{"compound": "AlSb", "space_group": "F4̄3m", "system": "[111] axis strained uniaxially by +1.5%", "method": "optB88-vdW", "remark": "doubtful", "electron effective mass [electron masses]": 0.17, "measured": "unstrained AlSb (F-43m): electron mass = 0.3 m_e (mean value)"}
{"compound": "TaN", "space_group": "P6₃/mmc", "method": "DFT (PBEsol)", "resistivity times mean free path, ρλ (in the basal plane) [10⁻¹⁶ Ω m²]": 33.52, "resistivity times mean free path, ρλ (along c) [10⁻¹⁶ Ω m²]": 18.35}
{"compound": "Ti₂RuCu", "space_group": "P4/mmm", "method": "PET-OMAD-S (machine-learned potential)", "shear modulus (Hill average) [GPa]": 65.31, "Young's modulus (Hill average) [GPa]": 172.5, "elastic constant C11 [GPa]": 267.2, "elastic constant C12 [GPa]": 111.5, "elastic constant C13 [GPa]": 126.9, "elastic constant C33 [GPa]": 192.8}
{"compound": "layered LiRhO₂", "method": "DFT (PBEsol)", "elastic constant C44 [GPa]": 35.35, "Poisson's ratio (Hill average)": 0.328, "longitudinal speed of sound in a polycrystal [km/s]": 5.626, "transverse speed of sound in a polycrystal [km/s]": 2.846, "elastic Debye temperature [K]": 451.6}
{"compound": "NiMo", "space_group": "Pm3̄m", "method": "DFT (PBEsol)", "density of states within about 0.2 eV of the Fermi level [states/eV per atom]": 1.553, "mean Fermi velocity [10⁵ m/s]": 3.342}
{"compound": "chalcopyrite LiGaTe₂", "system": "under 0.5 GPa", "method": "DFT-LDA", "hole mass (harmonic mean over directions) [m_e]": 0.321}
{"compound": "TiRuAgGa", "space_group": "I4̄m2", "system": "at the lattice parameters of TiRuAgAl", "method": "DFT (PBEsol)", "bulk modulus [GPa]": 172}
{"compound": "wurtzite InN", "space_group": "P6₃mc", "system": "biaxial ε∥ = +3.6%, (0001) plane", "method": "PET-OMat-S (machine-learned potential)", "volume [Å³ per atom]": 17, "measured": "unstrained InN (P63mc): volume = 15.39 Å³/atom (diffraction)"}
{"compound": "Ba₂N", "space_group": "R3̄m", "system": "biaxial ε∥ = -1.2%, (0001) plane", "method": "r2SCAN meta-GGA", "lattice constant a [Å]": 3.965, "lattice constant c [Å]": 23.02, "density [g/cm³]": 4.587, "mean distance to the nearest neighbour [Å]": 2.736, "shortest distance from N to its first shell of neighbours [Å]": 2.736, "longest distance from N to its first shell of neighbours [Å]": 2.736, "measured": "unstrained Ba2N (R-3m): a = 4.029, c = 22.425 Å (293 K, diffraction)"}
{"compound": "zinc-blende InP", "space_group": "F-43m", "system": "+2% biaxial strain in the (111) plane", "method": "GW (G₀W₀@PBE)", "computed band gap [eV]": 0.9, "measured": "unstrained InP (cubic (-43m), F-43m): band gap = 1.35 eV"}
{"compound": "NbZr₂CN₂", "space_group": "P3m1", "method": "r2SCAN meta-GGA", "formation energy [eV per atom]": -1.5}
{"compound": "KF", "space_group": "Fm3̄m", "method": "DFT (PBE)", "volume [Å³ per atom]": 20, "measured": "volume = 19.11 Å³/atom (diffraction)"}
{"compound": "CuWAl₆", "space_group": "P4/mmm", "method": "DFT (PBEsol)", "computed band gap [eV]": 0.0}
{"compound": "CaCAs₂", "space_group": "R3̄m", "method": "HSE06@PBE", "computed band gap [eV]": 1.1}
{"compound": "ordered Hf₀.₇₅Zr₀.₂₅N", "space_group": "Pm3̄m", "system": "at the lattice parameters of Hf₃TiN₄", "method": "DFT-LDA", "density of states within about 0.2 eV of the Fermi level [states/eV per atom]": 0.294}
{"compound": "Hf₂ZrTiN₄", "space_group": "P4mm", "method": "WC", "density of states within about 0.2 eV of the Fermi level [states/eV per atom]": 0.359}